First-principles data

With HSEsol, we obtain for AlB5N6 (P-6m2) a computed smallest direct gap of 4.648 eV. With EAM (force field), we obtain for W₄Mo₃ (#69) (+1% biaxial strain in the (001) plane) a strain energy of 4.922 meV/atom and an average in-plane stress (tensile positive) of 4.881 GPa. Calculations on HgZnS₂ (#156) (+1% uniaxial strain along [11-20]) with DFT-PBE yield an average lateral strain of -0.306 %. Experiment gives Pd (Fm-3m) a C44 of 71.7 GPa (at room temperature, on a single crystal). Calculations on face-centered cubic Pd with DFT-PBEsol yield a C44 of 76.21 GPa.